First-principles data

When ZnHgSeTe (P3m1, No. 156) (lattice parameters set to CdHgSeTe values) is calculated with PBEsol, the lowest q = 0 optical phonon frequency ν_opt (minus sign if imaginary) is 33.92 cm-1.
We ran LDA on InBN2 (Cm, No. 8) (uniaxial [010] strain of +2%) and found that its V/N is 11.2 Å³/atom.
We ran LDA on In2Al2SbPAs2 (P1, No. 1) (P1 configuration, 56% heteroatomic pairs) (remark: doubtful: it includes the strain energy of another functional's geometry) and found that its energy difference ΔE with respect to the Pm ordered configuration is 2.113 meV atom⁻¹.
We ran PBE on Cs2SnCdI6 (P4/m, No. 83) ((100)-plane biaxial strain: +1.5%) and found that its unit-cell edge length c is 6.448 Å, its density ρ is 4.466 g/cm³, its average nearest-neighbour interatomic distance is 3.255 Å, its shortest Sn–neighbor distance in the first coordination shell is 3.166 Å, its d_max from Sn to its first coordination shell is 3.224 Å and its strain component in the direction normal to (100) is -1.618 %.
When HgTe (P6_3mc, No. 186) is calculated with Stillinger-Weber (force field) (remark: without LO-TO splitting), the highest Γ-point phonon frequency is 171 cm-1. As measured, HgTe (zinc blende, F-43m) has a highest zone-centre phonon of 116 cm⁻¹ (film, 1.5 K, resonant Raman scattering).
When berthierite (FeSb2S4) (Pnma, No. 62) is calculated with HSEsol, the calculated bandgap is 1.29 eV.
We ran SevenNet-0 (machine-learned potential) on Mg3Na2P2S (P4/mmm, No. 123) and found that its lowest q = 0 optical phonon frequency ν_opt (minus sign if imaginary) is 57.19 cm-1.
When K3BrI2 (P4/mmm) is calculated with LDA (remark: without LO-TO splitting), the highest Γ-point phonon frequency is 148 cm-1.